DFT results

crystal & space group & method & cell volume per atom [Å³ per atom] & experiment \\
\hline
trigonal ordered Sc₀.₅Ga₀.₂₅Al₀.₂₅N & P3m1, trigonal & PET-OMAD-S (machine-learned potential) & 12.5 & - \\
wurtzite gallium mononitride & P6₃mc, hexagonal & GFN1-xTB (tight binding) & 13.0 & volume 11.52 Å³/atom (diffraction) \\
Hf2ZrNi & P4/mmm & r²SCAN & 19.0 & - \\
monoclinic ordered HgS₀.₂₅Se₀.₅Te₀.₂₅ & C2/m, monoclinic & r²SCAN & 24.3 & - \\